First-principles data

SrLaGa3 (#63)
functional: r²SCAN
average imaginary part of the interband relative permittivity (800–2500 nm): 21

Sr2Ir2Zn (Immm)
functional: r²SCAN
mean atoms-in-molecules (AIM) basin volume for Sr: 19.1 Å³
mean atoms-in-molecules (AIM) basin volume for Ir: 28.5 Å³
mean atoms-in-molecules (AIM) basin volume for Zn: 18.7 Å³

C5H5NICl (#11)
functional: r2SCAN+rVV10 shifted to the HSE06 gap
refractive index extrapolated to infinite wavelength: 1.88
electronic contribution to the dielectric constant: 3.54
RI at 589 nm: 1.97
optical anisotropy Δn in the long-wavelength limit: 0.324
birefringence at 589 nm: 0.366
Abbe number: 10

YZrBi (P4/nmm)
functional: r2SCAN+rVV10
bandgap calculated with spin–orbit coupling (SOC): 0.00 eV

Ac(SH)S (#14)
functional: r2SCAN+rVV10
cell volume per atom: 25 Å3/atom

YAu2Sb (#160)
functional: r²SCAN
formation energy from the elements: -0.7 eV per atom

AlSiO3(OH) phase Egg
functional: r2SCAN + SOC
valence-band spin-splitting energy: 0.00 meV
k-linear spin-splitting coefficient of the valence band: 0.00 eV Å
spin-splitting energy ΔE (CB): 0.00 meV
spin-splitting strength α in the conduction band: 0.00 eV Å

BaZnGa (#64)
functional: r²SCAN
ε″ (interband, 0.5 eV): 42
ε″ (interband, 0.75 eV): 31
ε″ (interband, 1 eV): 28
ε″ (interband, 1.25 eV): 24
ε″ (interband, 1.5 eV): 19
ε″ (interband, 2 eV): 8.4

SrPt3In6 (#11)
functional: r²SCAN
nearest-neighbour bond length d(Pt–In): 2.66 Å
nearest-neighbour bond length d(Sr–In): 3.33 Å

Na2CuRhF8 (#12)
functional: r2SCAN+U
saturation magnetisation μ_0M_s: 0.15 T

C12H7LaN2O7 (#9)
functional: r2SCAN+rVV10
hydrostatic pressure coefficient of the energy gap: -74.6 meV/GPa
computed band gap volume deformation potential: 2.12 eV
computed dE_g^dir/d ln V: 2.09 eV
inverse volume compressibility: 28.4 GPa

C3H8ClNO2 (#14)
functional: r2SCAN+rVV10
cell volume per atom: 9 Å3/atom
observed: volume = 9.75 Å³/atom (173 K, diffraction)

ScCo3B2 (P6/mmm)
functional: r²SCAN
Sc 3d projected DOS at the Fermi level (states/eV per Sc atom): 0.22
Co 3d projected DOS at the Fermi level (states/eV per Co atom): 0.41
B 2p projected DOS at the Fermi level (states/eV per B atom): 0.17

NbMn3Rh4 (#123)
functional: r²SCAN
mean Bader effective charge Q_B of Nb: 1.42 e
mean Bader effective charge Q_B of Mn: 0.78 e
mean Bader effective charge Q_B of Rh: -0.94 e

PdCu2Zn (#119)
functional: r²SCAN
cell volume per atom: 13 Å3/atom

CsTlCdBr4 (#11)
functional: r2SCAN+rVV10
E_hull: 44 meV atom⁻¹
cohesive energy of the solid: 2.78 eV per atom
calculated density: 5.13 g/cm³
formation energy per atom including spin-orbit coupling: -1.270 eV per atom

NaCaHgF6 (#102)
functional: r²SCAN
mean atoms-in-molecules (AIM) basin volume for Na: 8.2 Å³
mean atoms-in-molecules (AIM) basin volume for Ca: 12.1 Å³
mean atoms-in-molecules (AIM) basin volume for Hg: 16.2 Å³
mean atoms-in-molecules (AIM) basin volume for F: 16.9 Å³

TiTaN (#62)
functional: r²SCAN
ε″ (interband, 3 eV): 14
ε″ (interband, 5 eV): 8.9

Cd2Ge7O16 (#117)
functional: r2SCAN + SOC
bandgap (r2SCAN, SOC included): 3.12 eV

SrNd2Al2O7 (#139)
functional: r2SCAN shifted to the HSE06 gap
ordinary refractive index at 589 nm: 1.96
index of refraction along c at a wavelength of 589 nm: 1.99

BaSnTeO6 (#149)
functional: r²SCAN
second-order elastic constant C11: 204 GPa
second-order elastic constant C12: 100 GPa
second-order elastic constant C13: 50.6 GPa
second-order elastic constant C33: 105 GPa
second-order elastic constant C44: 34.7 GPa
second-order elastic constant C15: -15.2 GPa

Mg3AuAl3Si2 (#189)
functional: r²SCAN
average imaginary part of the interband relative permittivity (800–2500 nm): 17

TaIr2 (#65)
functional: r²SCAN
remark: metallic, and in good metals electrons carry most of the heat
B/G ratio: 2.16
longitudinal elastic wave velocity (v_l): 5.05 km/s
S-wave velocity V_S: 2.70 km/s
Debye sound velocity v_D: 3.02 km/s
Debye temperature T_D: 362 K
minimum lattice thermal conductivity κ_min: 0.95 W/m-K

Ba3Ge6O12N2 (P-3)
functional: r²SCAN
Ba 5p orbital occupancy per atom: 5.9
VBM-referenced center of mass of the occupied Ba 5p partial DOS: -10.21 eV
Ge 4s orbital occupancy per atom: 0.6
VBM-referenced center of mass of the occupied Ge 4s partial DOS: -7.26 eV
Ge 4p orbital occupancy per atom: 1.0
VBM-referenced center of mass of the occupied Ge 4p partial DOS: -3.98 eV

Ca2MgZn3Ge4 (#115)
functional: r²SCAN
shear modulus G: 31.9 GPa
Young's modulus (Y): 82.2 GPa
Poisson coefficient: 0.29
calculated density: 4.95 g/cm³
inverse volume compressibility: 65.2 GPa
universal elastic anisotropy index: 0.42

SrRh2Sb2 (I4/mmm)
functional: r²SCAN
Fermi-level DOS including spin-orbit effects: 0.65 per eV per atom

Ra2HgF8 (#71)
functional: HSE
computed band gap: 0.0 eV

CaAu2InAl (#129)
functional: r²SCAN
nearest-neighbour bond length d(Au–Al): 2.46 Å
nearest-neighbour bond length d(Au–In): 2.83 Å
nearest-neighbour bond length d(Ca–Au): 3.35 Å

HfV2O6 (#12)
functional: r2SCAN+U
second-order elastic constant C11: 115 GPa
second-order elastic constant C12: 25.7 GPa
second-order elastic constant C13: 87.4 GPa
second-order elastic constant C22: 208 GPa
second-order elastic constant C23: 100 GPa
second-order elastic constant C33: 183 GPa

Mg2FeCoGe2 (#72)
functional: r²SCAN
mean atoms-in-molecules (AIM) basin volume for Mg: 6.3 Å³
mean atoms-in-molecules (AIM) basin volume for Fe: 14.2 Å³
mean atoms-in-molecules (AIM) basin volume for Co: 14.3 Å³
mean atoms-in-molecules (AIM) basin volume for Ge: 27.4 Å³

(NO)(IF5)(NO3) (#2)
functional: r2SCAN+rVV10
computed lowest direct bandgap including spin-orbit interaction: 2.02 eV

BaYCuS3 (P21/m)
functional: r²SCAN
second-order elastic constant C44: 30.1 GPa
second-order elastic constant C55: 28.4 GPa
second-order elastic constant C66: 41.5 GPa
second-order elastic constant C15: -4.2 GPa
second-order elastic constant C25: -2.2 GPa
second-order elastic constant C35: 2.2 GPa